## cadmium hafnium tin oxide Cd2HfSnO6 (R3), under biaxial strain of +3% in the (0001) plane
r2SCAN results
lattice strain perpendicular to the (0001) planes: -3.175 %

## intermetallic FeCo3Mn4 (Im-3m)
PET-OMat-S (machine-learned potential) results
bulk elastic modulus: 153 GPa

## intermetallic W3Ru (Pm-3n)
LDA results
DOS near EF (about ±0.2 eV): 1.017 states/eV per atom

## Au2GeSe2Te (Imm2)
PET-OMAD-S (machine-learned potential) results
volume per atom: 26.4 A^3/atom

## chalcopyrite silver gallium diselenide (I-42d)
HISS results
volume per atom: 24.7 A^3/atom
experiment: volume = 24.42 Å³/atom (diffraction)

## intermetallic YAg5 (F-43m)
r2SCAN results
formation energy per atom: -0.16 eV atom⁻¹

## tungsten molybdenum sulfide W2MoS6 (Cm), under biaxial strain of +2.4% in the (001) plane
MS-B86bl results
computed minimum direct energy gap: 1.562 eV

## vanadium tantalum niobium carbide V3Ta2NbC6 (P-3m1)
PET-OMAD-S (machine-learned potential) results
bulk elastic modulus: 293 GPa

## CdBaB2O5 (C2)
r2SCAN results
theoretical density: 4.686 g/cm3
mean nearest-neighbour distance: 1.606 Å
lattice constant a: 6.665 Å
b: 9.418 Å
cell parameter along the c axis: 3.976 Å
angle between the a and c axes of the conventional cell: 93.65 °

## calcium zinc phosphide CaZnP (C2/m), +2% uniaxial strain parallel to [010]
HSE12s results
remark: without LO-TO splitting
highest phonon wavenumber at q = 0 (without LO–TO splitting): 286 1/cm

## intermetallic Mo2Ru3Al2Rh (Amm2)
r2SCAN results
theoretical density: 9.514 g/cm3
mean nearest-neighbour distance: 2.583 Å
lattice constant a: 4.339 Å
b: 5.609 Å
cell parameter along the c axis: 9.353 Å
average Al-site bond length (12 nearest neighbors): 2.718 Å

## RbGeAs (P3m1)
PET-OMat-S (machine-learned potential) results
wavenumber of the lowest-lying optical phonon at the Brillouin zone centre (negative if imaginary): 65.51 1/cm

## dysprosium tungsten oxide DyWO4 (Cmmm)
PBEsol+SOC results
DOS near EF (about ±0.2 eV): 1.047 states/eV per atom
maximum local spin moment: 4.621 μB
maximum absolute site-resolved orbital moment m_orb: 2.877 μB

## strontium silver gold oxide Sr2AgAuO4 (C2/m)
MACE-MPA-0 (machine-learned potential) results
remark: without LO-TO splitting
highest phonon wavenumber at q = 0 (without LO–TO splitting): 505 1/cm

## indium telluride In2Te (Cmcm), under biaxial strain of +1% in the (100) plane
r2SCAN results
computed E_gap: 0.00 eV

## WMoSe4 (Cm), at 4 GPa
GFN1-xTB (tight binding) results
volume per atom: 18.0 A^3/atom